First-principles data

Q: What does r²SCAN+D3(BJ)-ATM+SOC give for a (1 0 1)-oriented surface of tetragonal PdAuAl4 (space group #123) (6.9 Å thick) (remark: doubtful: it includes the strain energy of another functional's geometry)?
A: The specific surface energy is 1.41 J m-2.

Task: estimate the TASK result for a 2D slab of ScInS3.
Answer: electron affinity χ 4.00 eV

Task: estimate the rev-vdW-DF2 result for orthorhombic TiV2WN2 (space group #44).
Answer: theoretical electronic band gap 0.00 eV

Task: estimate the HSE result for a (1 0 0)-oriented surface of tetragonal V7Co (space group #139) (6.2 Å thick).
Answer: electronic density of states near the Fermi level (within about 0.2 eV) 0.803 states/eV per atom

Task: estimate the GGA-PBEsol result for V_Co (q = 0) (6-fold site) in hexagonal GdCo4B (space group #191) (supercell of 36 atoms).
Answer: average outward relaxation of the first-neighbor shell around the defect 0.002 Å and largest host-atom relaxation distance 0.249 Å

Task: estimate the HSE result for V_B (q = 0) in cubic Mn2Rh6B (space group #225) (supercell of 36 atoms).
Answer: electronic density of states near the Fermi level (within about 0.4 eV) 0.530 states/eV per atom, spin polarization ratio near the Fermi energy -5.42 % and maximum site-projected spin moment 4.418 μB

Q: What does DD-r²SCANH give for Zn_i (q = 0) in monoclinic LaZnF5 (space group #15) (supercell of 28 atoms)?
A: The theoretical maximum bandgap in the neighbourhood of the Fermi energy is 6.745 eV and the theoretical E_gap (HOMO-LUMO) is 6.745 eV.

Q: What does r²SCAN+rVV10 give for V_Co (q = 0) (next to 8 Co and 4 Nb) in tetragonal TaNbCo5Ni (space group #123) (32-atom cell, chemical potentials of the pure elements) (remark: doubtful: it includes the strain energy of another functional's geometry)?
A: The formation enthalpy is 1.15 eV.

Task: estimate the GGA-PBEsol result for orthorhombic Ce3In2 (space group #71).
Answer: cell volume per atom 27.1 A^3/atom

Task: estimate the r²SCAN+SOC result for a (1 0 0)-oriented surface of orthorhombic Nb5Sn (space group #65) (4.6 Å thick).
Answer: electronic density of states near the Fermi level (within about 0.2 eV) 0.799 states/eV per atom

Task: estimate the HSE result for Ta substituting for Nb in ZrNbRuC (space group P-6m2) (1 in 8).
Answer: energy of substitution -0.21 eV

Q: What does optB88-vdW give for V_Ga (q = 0) in cubic BaAuGa (space group #198) (24-atom cell, chemical potentials of the pure elements) (remark: doubtful: it includes the strain energy of another functional's geometry)?
A: The formation enthalpy is 1.43 eV.

Q: What does HSE give for Pb substituting for In (site 2 of 2) in Sc3In2AlN6 (space group Amm2) (8.33% Pb)?
A: The theoretical maximum bandgap in the neighbourhood of the Fermi energy is 1.957 eV and the theoretical E_gap (HOMO-LUMO) is 0.000 eV.

Task: estimate the r²SCAN+D3(BJ)-ATM result for Y_V in monoclinic LuVO4 (space group #15) (site fraction 1/4) (remark: doubtful).
Answer: theoretical maximum bandgap in the neighbourhood of the Fermi energy 1.646 eV
In the lab, undoped LuVO4 (I41/amd) shows a band gap of 3.79 eV (normal-incidence reflectance maximum).

Q: What does HSE give for monoclinic CdGa6N2P5 (space group #5) (distant dopant pair)?
A: The theoretical maximum bandgap in the neighbourhood of the Fermi energy is 0.449 eV and the theoretical E_gap (HOMO-LUMO) is 0.000 eV.

Q: What does HISS give for a (1 0 0)-oriented surface of tetragonal Tl2HgGeTe4 (space group #121) (8.3 Å thick)?
A: The ionisation energy is 5.82 eV.

Q: What does r²SCAN give for monoclinic Sn4Hg2Se3Te3 (space group #6)?
A: The conduction-band effective mass is 0.17 m_0.

Task: estimate the GGA-PBEsol result for a neutral N vacancy (site 3 of 3) in Ga6N3P2As (space group Pm) (24-atom cell, from the pure elements).
Answer: formation enthalpy 1.85 eV

Q: What does GGA-PBEsol give for a (1 1 0)-oriented surface of tetragonal AuAg4 (space group #87) (4.5 Å thick)?
A: The electronic density of states near the Fermi level (within about 0.2 eV) is 0.246 states/eV per atom.

Q: What does HISS give for a (11-20)-oriented surface of trigonal Fe2Co2PtNi (space group #164) (8.1 Å thick) (remark: doubtful: the cells may be in different spin or electronic states, so their differences needn't come from the stated change)?
A: The magnetization M is 1.98 μB per atom.

Task: estimate the optB86b-vdW result for V_Ta (q = 0) in cubic Ti3TaN (space group #221) (supercell of 40 atoms).
Answer: electronic density of states near the Fermi level (within about 0.4 eV) 0.775 states/eV per atom

Q: What does BEEF-vdW give for K_Ba in rhombohedral Ba2Pt6GaGe (space group #166) (site fraction 1/6)?
A: The electronic density of states near the Fermi level (within about 0.4 eV) is 0.393 states/eV per atom.

Task: estimate the PET-OMAD-S (machine-learned potential) result for a neutral Mg vacancy (next to 3 S and 1 Se) in Mg3Cd5S6Se2 (space group Cm) (32-atom cell, from the pure elements).
Answer: formation enthalpy 5.19 eV

Q: What does PET-OMat-S (machine-learned potential) give for triclinic Cd2Hg2Te3S (space group #1)?
A: The enthalpy of mixing ΔH_mix from the I-42d end members CdHgS2 and CdHgTe2 is 11.74 meV per atom.

Task: estimate the HISS result for a (1 1 0)-oriented surface of cubic Co3Al (space group #225) (4.0 Å thick) (remark: doubtful).
Answer: work function φ 4.33 eV

Q: What does r²SCAN+rVV10 give for trigonal Hf2SnS6 (space group #162)?
A: The conduction-band effective mass is 0.55 m_0.

Task: estimate the MACE-MPA-0 (machine-learned potential) result for tetragonal Ge2C (space group #119).
Answer: cell volume per atom 15.0 A^3/atom

Task: estimate the HSE result for a (001) surface slab of La4GeSb (about 9 Å thick, orientation given in the ordered crystal's axes, with bismuth in place of the outermost antimony).
Answer: work function φ 3.52 eV

Q: What does TM give for orthorhombic Ni2AgZnF8 (space group #65) (remark: not the ground state)?
A: The maximum site-projected spin moment is 1.652 μB.

Task: estimate the OFR2 result for trigonal AgZn7Ga4 (space group #164).
Answer: electronic density of states near the Fermi level (within about 0.4 eV) 0.306 states/eV per atom

Task: estimate the GGA-PBEsol result for pyrochlore In2Ir2O7.
Answer: cell volume per atom 11.4 A^3/atom

Q: What does HSEsol give for a (100) film of MgYAl4 (about 9 Å thick ({11-20} on the underlying hexagonal axes), with Ag for the outermost Mg)?
A: The electronic density of states near the Fermi level (within about 0.2 eV) is 0.400 states/eV per atom.